Simulation summary

zinc-blende gallium phosphide by DFT-PBEsol -> νH 0.242, empirical-model Hv 7.956 GPa, isotropic aggregate VP 6.104 km s⁻¹, shear sound speed (polycrystalline) 3.561 km s⁻¹, Debye temperature from elastic constants 432.4 K; vs measured: Poisson's ratio 0.244 (isotropic average of measured elastic constants), Knoop hardness 9.45 GPa (25 g load, varies by ±1550 MPa with indenter orientation), longitudinal speed of sound 6.32 km/s (298 K), transverse speed of sound 3.75 km/s, Debye temperature 445 K (cubic, 300 K)